Computed values

InGa$_{6}$P$_{5}$As$_{2}$ (R3m, rhombohedral), [11-20] axis strained uniaxially by -0.75% / r²SCAN / cell volume per atom 21.6 Å^3/atom
Ti$_{2}$VC$_{3}$ (P-3m1, trigonal) / HSE06 / density of electronic states g(E) within roughly 0.2 eV on either side of the Fermi level 0.251 states/eV per atom / Hill shear modulus 227.8 GPa / Young's modulus (Voigt–Reuss–Hill average) 545.3 GPa / elastic constant C$_{11}$ 604.0 GPa / elastic constant C$_{12}$ 143.8 GPa / elastic constant C$_{13}$ 151.0 GPa
CrO2 (Fm-3m), on the lattice of WO2 / GAM / lowest zone-centre optic mode frequency (negative when imaginary) 225.9 cm⁻¹
SrPdNiZn (R3m, rhombohedral) / MACE-MPA-0 (machine-learned potential) / elastic constant C$_{44}$ 7.15 GPa / Poisson's ratio (Voigt–Reuss–Hill average) 0.352
Sc$_{6}$Al$_{2}$CN (Fm-3m, cubic), [111] axis strained uniaxially by -2.4% / r²SCAN / phonon-limited basal-plane resistivity at 300 K 21.33 μΩ-cm / phonon-limited electrical resistivity ρ$_{c}$ at 300 K 21.56 μΩ-cm / electron-phonon coupling constant λ 0.105 / electron mean free path at 300 K 14.68 nm
MoPt$_{3}$Al$_{2}$ (P4/mmm, tetragonal) / rSCAN / density of electronic states g(E) within roughly 0.2 eV on either side of the Fermi level 0.467 states/eV per atom
fcc Ir (Fm-3m, cubic), [111] axis strained uniaxially by -0.75% / LDA / density of electronic states g(E) within roughly 0.2 eV on either side of the Fermi level 0.904 states/eV per atom / avg. Fermi velocity v$_{F}$ 7.988 10⁵ m/s / directionally averaged bare plasma frequency 10.82 eV / basal-plane Drude plasma energy ħω_p 10.83 eV / bare c-axis plasma frequency ω$_{p}$,c 10.78 eV / directionally averaged resistivity–mean free path product 3.674 10⁻¹⁶ Ω m² [lab value: Ir (Fm-3m): product of resistivity and mean free path 3.8 10⁻¹⁶ Ω m² (film, 295 K, by Fuchs' model, Fuchs-Sondheimer fit of resistivity against thickness)]
FrRbK2OCl2 (I4mm) / PBEsol / lowest zone-centre optic mode frequency (negative when imaginary) 30.29 cm⁻¹
Ba$_{2}$RuRhSn$_{2}$ (P-4m2, tetragonal), in the Ba$_{2}$RuRhGe$_{2}$ lattice / r²SCAN (remark: doubtful: it relaxed to a cell whose proportions differ from the given one's by over 8%) / density of electronic states g(E) within roughly 0.2 eV on either side of the Fermi level 0.930 states/eV per atom
HfVW2 (F-43m) / WC / cell volume per atom 16.1 Å^3/atom
InAl$_{5}$As$_{3}$Sb$_{3}$ (P3m1, trigonal), biaxially strained by -1% in the (11-20) plane / SCAN / calculated band gap 0.68 eV
In$_{3}$Al$_{3}$P$_{5}$N (P3m1, trigonal) / r²SCAN / E$_{form}$ -0.48 eV atom⁻¹
K$_{2}$HfWO$_{6}$ (Fm-3m, cubic) / PBEsol (remark: doubtful) / m$_{e}$* 0.45 m₀
ZrHfNbN$_{3}$ (P3m1, trigonal), biaxially strained by -2.25% in the (0001) plane, cell otherwise fixed / HSE06 / density of electronic states g(E) within roughly 0.2 eV on either side of the Fermi level 0.269 states/eV per atom / energy relative to the unstrained structure 26.06 meV/atom / mean biaxial stress (tension positive) -16.88 GPa
YScTi (I4mm, tetragonal) / HSE06 / density of electronic states g(E) within roughly 0.2 eV on either side of the Fermi level 1.092 states/eV per atom / avg. Fermi velocity v$_{F}$ 2.842 10⁵ m/s
Ag$_{2}$LuGaSe$_{4}$ (I-4, tetragonal) / PBEsol / lowest zone-centre optic mode frequency (negative when imaginary) 18.81 cm⁻¹
cubic perovskite CaFeO3 (Pm-3m) / HSE06 / net spin moment 0.80 μB/atom
Nb$_{2}$VZn (P4/mmm, tetragonal) / r²SCAN / cell volume per atom 15.8 Å^3/atom
Sn$_{2}$GePb$_{9}$ (P3m1, trigonal) / AM05 / E$_{form}$ 0.30 eV atom⁻¹
D022 VPt$_{3}$, biaxially strained by +3% in the (100) plane, cell otherwise fixed / MEAM (force field) / energy relative to the unstrained structure 45.65 meV/atom / mean biaxial stress (tension positive) 15.41 GPa
SrAl$_{2}$O$_{4}$ (C2, monoclinic) / r²SCAN / E$_{form}$ -3.31 eV atom⁻¹ [lab value: SrAl2O4 (P21): formation enthalpy -2340.5 kJ/mol (298 K)]
Ni2In-type CaF$_{2}$ / r²SCAN / mass density 3.599 g/cc / average nearest-neighbor distance 2.363 Å / lattice constant a 3.861 Å / c-axis length 5.580 Å / smallest separation between any calcium atom and another atom 2.229 Å [lab value: CaF2 (Fm-3m): density 3.18 g/cm³ (natural)]
Zr$_{2}$Si (I4/mcm, tetragonal), biaxially strained by +0.8% in the (001) plane / r²SCAN / cell volume per atom 19.6 Å^3/atom [lab value: unstrained Zr2Si (I4/mcm): volume 19.39 Å³/atom (diffraction)]
Ba$_{2}$As$_{2}$O$_{7}$ (Imma, orthorhombic) / SevenNet-l3i5 (machine-learned potential) / lowest zone-centre optic mode frequency (negative when imaginary) -136.7 cm⁻¹
ordered LaLuS$_{2}$Te$_{0.5}$Se$_{0.5}$ (C2, monoclinic) / HISS / hole effective mass m$_{h}$* harmonically averaged over directions 1.075 m₀ / highest Γ-point phonon frequency of the simulation cell 331.3 cm⁻¹
Ca3AlN (Pm-3m) / r2SCAN+D3(BJ) / cell volume per atom 23.2 Å^3/atom
ordered CaS$_{0.5}$Se$_{0.5}$ (R-3m, rhombohedral), biaxially strained by -1.5% in the (0001) plane / rSCAN / energy relative to the unstrained structure 4.136 meV/atom / mean biaxial stress (tension positive) -1.747 GPa
CaBiAsO$_{6}$ (P312, trigonal) / RPA@r2SCAN / excess enthalpy over a mechanical mixture of P-31m CaBi$_{2}$O$_{6}$ and P-31m CaAs$_{2}$O$_{6}$ 41.91 meV/atom
AgGaSe$_{2}$ (R-3m, rhombohedral), in the AgInSe$_{2}$ lattice / r²SCAN / density of electronic states g(E) within roughly 0.2 eV on either side of the Fermi level 0.223 states/eV per atom / avg. Fermi velocity v$_{F}$ 3.787 10⁵ m/s
PbCl$_{2}$F (I4/mmm, tetragonal) / WC / calculated band gap 0.86 eV
Ge2SSe3 (P-3m1) / rVV10 / elastic constant C$_{33}$ 28.57 GPa / elastic constant C$_{44}$ 8.09 GPa / Poisson's ratio (Voigt–Reuss–Hill average) 0.315
LaYO$_{3}$ (P-6m2, hexagonal) / r²SCAN / lattice constant a 6.154 Å / c-axis length 3.148 Å / mass density 4.436 g/cc / average nearest-neighbor distance 2.338 Å